Computed values

formula & symmetry & system & functional & remark & net magnetic moment μ [μB per atom] & lab value \\
\hline
cubic GdB6 & Pm-3m & - & DFT (PBEsol) & - & 0.97 & - \\
VSnS4 & - & sheet, +1.5% biaxial strain in its plane & DFT (PBEsol) & - & 0.11 & - \\
CdMnSe2 & R-3m & +2.4% biaxial strain in the (0001) plane, other dimensions held & DFT (PBEsol) & - & 0.00 & - \\
Cu3Au-type MnNi3 & - & - & TPSS & - & 1.23 & saturation moment per atom 1.1 μB (Cu3Au type, 0 K, ordered) \\
K2AuMnF6 & Fm-3m & - & DFT (PBE) & - & 0.40 & - \\
Pt3Fe & R-3m & - & WC & - & 0.87 & Fe0.25Pt0.75 (alloy, Fm-3m): saturation moment per atom 0.94 μB (4.2 K, magnetization) \\
rhombohedral CrPtO2 & R-3m & - & r2SCAN+rVV10 & not the ground state & 0.73 & - \\
Na2NiGe2O6 & Fdd2 & - & PBE+U & - & 0.18 & - \\